According to r²SCAN+rVV10, Mo2Tc [#164] has an average volume per atom of 15 Å³/atom.
At the r2SCAN level, Sm3VO7 [#14] shows an average volume per atom of 14 Å³/atom.
According to rev-vdW-DF2, TlF (thallium fluoride) [#164] has an average volume per atom of 26 Å³/atom. Experiment gives TlF (Pma2) a volume of 20.52 Å³/atom (diffraction).
According to rev-vdW-DF2, Sc2Te3 (scandium(III) telluride) [#10] has an average volume per atom of 29 Å³/atom. Experimentally, Sc2Te3 (Fddd) has a volume of 29.41 Å³/atom (298 K, diffraction).
At the HSE06+D3 level, SOF2 (thionyl fluoride) [#4] shows an average volume per atom of 17 Å³/atom.
According to HSE06, HgZn3Se2S2 [#42] has an average volume per atom of 23 Å³/atom.
At the r2SCAN level, Cd3Ga2Si2As2P2S4 [Pc] shows an average volume per atom of 23 Å³/atom.
At the r²SCAN+D4 level, Lu3C2 [P-3m1] shows an average volume per atom of 18 Å³/atom.